Simulation summary

With PBEsol, we obtain for orthorhombic Ni2Cu3 (001) [Immm] (18.6-Å-thick slab) a surface energy of 2.03 J/m2.
With r2SCAN, we obtain for the (001) surface of OsGa3 [P42/mnm] (13.5 Å film) (remark: doubtful: it includes the strain energy of another functional's geometry) a surface energy of 2.09 J/m2.
Calculations on cubic Mg2SiO4 (dimagnesium silicate) [Fd-3m] with r2SCAN (remark: doubtful: it includes the strain energy of another functional's geometry) yield a formation energy of -3.08 eV/atom. When it is measured, the formation enthalpy is -2130 kJ/mol (298.15 K).
With rev-vdW-DF2, we obtain for orthorhombic TaNb2CN2 (001) [Immm] (9.5-Å-thick slab) (remark: doubtful) a density of states within about 0.2 eV of the Fermi level of 0.558 states/eV per atom.
With PBEsol, we obtain for orthorhombic Sn3Ge2Pb (010) [Imm2] (20.1-Å-thick slab) a calculated band gap of 0.00 eV.
With MACE-MPA-0 (machine-learned potential), we obtain for monoclinic NaH3SeO5 [Cc] a volume of 12.5 Å³/atom.
Calculations on the (001) surface plane of cubic Ni (nickel) [Fm-3m] (8.8-Å-thick slab) with PBE yield a surface energy of 2.22 J/m2. Measurements on Ni (Fm-3m) find a mean surface energy of 1.9 J/m² (solid-vapour, near melting point).
With PET-MAD-S 1.6 (machine-learned potential), we obtain for cubic CsInF3 [Fm-3m] a formation energy of -2.76 eV/atom.
Calculations on an ultrathin sheet of rhombohedral GeBiSbTe4 [R3m] (1 monolayer) with B3LYP yield a calculated smallest direct gap of 1.219 eV. Experiment gives bulk GeBiSbTe4 (trigonal, R-3m) a band gap of 0.2 eV.
Calculations on monoclinic HfWO4 (100) [P21] (9.8-Å-thick slab) with LAK yield an ionization potential of 4.71 eV.
With PET-OMAD-S (machine-learned potential), we obtain for tetragonal TiCu2Al [P4mm] a formation energy of -0.21 eV/atom.
Calculations on an ultrathin sheet of monoclinic W2MoS6 [Cm] (1 monolayer) with PBE+D3(BJ) yield an electron affinity of 3.94 eV.
Calculations on Ta2Nb4AsP5 [Cm] with PBE0 (remark: doubtful) yield a calculated widest gap near the Fermi level of 0.652 eV and a calculated gap between filled and empty levels of 0.652 eV.
With PBEsol, we obtain for orthorhombic Hf2TiVO8 [C222] a volume of 12.4 Å³/atom.
Calculations on α-lithium aluminium oxide (11-20) [R-3m] (4.2-Å-thick slab) with PBE yield an electron affinity of 2.68 eV.
Calculations on rhombohedral GeSi9 [R3m] with HSE06 yield a calculated widest gap near the Fermi level of 1.128 eV and a calculated gap between filled and empty levels of 1.128 eV.
With PBE, we obtain for monoclinic In2Ga4AsN5 [Cm] a volume of 14.9 Å³/atom.
Calculations on Si5C3Ge2 [Cm] with PBE yield a density of states within about 0.4 eV of the Fermi level of 0.132 states/eV per atom.
Calculations on orthorhombic In2NP (110) [Pmc21] (6.6-Å-thick slab) with WC (remark: doubtful: it includes the strain energy of another functional's geometry) yield a surface energy of 0.72 J/m2.
With PBEsol, we obtain for a N_{C}^{0} center in orthorhombic HfZr3CN3 [Pmmm] (32-atom cell, chemical potentials of the pure elements) a formation energy of -1.78 eV.
Calculations on a neutral Hf vacancy in HfAl3 [C2/m] (32-atom cell, Al-rich) with optB88-vdW (remark: doubtful: it includes the strain energy of another functional's geometry) yield a formation energy of 0.19 eV.
Calculations on a Va_{Hf}^{0} center (site 3 of 3) in trigonal Hf5NbC6 [P-3m1] (cell size N_atoms = 48) with r2SCAN yield a mean outward shift of the defect site's first shell of neighbours of 0.084 Å and a largest shift of a host atom of 0.097 Å.
With PBE, we obtain for HfZrAl [Ima2] a density of states within about 0.4 eV of the Fermi level of 0.985 states/eV per atom, a shear modulus (Hill average) of 49.90 GPa and a Young's modulus (Hill average) of 129.1 GPa.
Calculations on the (100) surface plane of tetragonal Cu3Si (tricopper silicide) [I4/mmm] (3.6-Å-thick slab) with PET-MAD-S 1.6 (machine-learned potential) yield a surface energy of 1.47 J/m2.
Calculations on trigonal In3Al3SbP2As3 [P31m] with PET-OMat-S+D3(BJ) (machine-learned potential) yield a longitudinal speed of sound in a polycrystal of 4.792 km/s, a transverse speed of sound in a polycrystal of 2.598 km/s and an elastic Debye temperature of 293.4 K.
With WC, we obtain for trigonal HfSiC2 (11-20) [P3m1] (8.4-Å-thick slab) an electron affinity of 2.64 eV.
With MACE-MPA-0 (machine-learned potential), we obtain for a Cd_{Hg}^{0} center in trigonal Cd2HgSe3 [P3m1] (24-atom cell, chemical potentials of the pure elements) a formation energy of -0.85 eV.
With HSE06, we obtain for an ultrathin sheet of GePtS2Se2 an electron affinity of 4.56 eV.
With LDA, we obtain for a sheet of Zn2PI [R3m] (1 layer) (remark: doubtful) an ionization potential of 4.70 eV.
With HSE06@PBE, we obtain for hexagonal Si3As3N (0001) [P63/m] (9.6-Å-thick slab) a calculated band gap of 1.69 eV.
With PBEsol, we obtain for a (110) film of TaC (about 9 Å thick, with Zr for the outermost Ta) a work function of 2.99 eV.
With PBEsol, we obtain for a Pd_{Ru} center in tetragonal TaRuCo2 [P4/mmm] (25% Pd doping) a density of states within about 0.4 eV of the Fermi level of 1.004 states/eV per atom.